First-principles data

Within DFT-r2SCAN, Y2MnAl3 (R-3m) is found to have a volume of 20 Å³ per atom.

monoclinic rubidium thallium tungsten sulfide RbTlWS4 (#11) was studied in r2SCAN+rVV10, where its volume equals 30 Å³ per atom.

Within r2SCAN+rVV10, monoclinic KHgBrF2 (#11) is found to have a volume of 23 Å³ per atom.

orthorhombic BaAg2Al5 intermetallic (#71) was studied in DFT-r2SCAN, where its volume equals 21 Å³ per atom.

Within DFT-r2SCAN, tetragonal VPd9Al2 intermetallic (#123) is found to have a volume of 14 Å³ per atom.

monoclinic strontium magnesium antimonide Sr2Mg2Sb3 (#12) was studied in r2SCAN+rVV10, where its volume equals 31 Å³ per atom.

hexagonal LaPt3Au2 intermetallic (#191) was studied in DFT-r2SCAN, where its volume equals 20 Å³ per atom.

In the lab, C7H8O2S (P-1) shows a volume of 10.32 Å³/atom (293 K, diffraction). triclinic C7H8O2S (#2) was studied in r2SCAN+rVV10, where its volume equals 9 Å³ per atom.

TiRuGa (I4mm) was studied in DFT-r2SCAN, where its volume equals 15 Å³ per atom.

NiMn2Se4 (C2/m) was studied in DFT-r2SCAN, where its volume equals 19 Å³ per atom.

hexagonal calcium silver gold phosphide Ca2AgAuP2 (#187) was studied in DFT-r2SCAN, where its volume equals 21 Å³ per atom.

Within DFT-r2SCAN, Cr2Ni5Rh2 (C2/m) is found to have a volume of 12 Å³ per atom.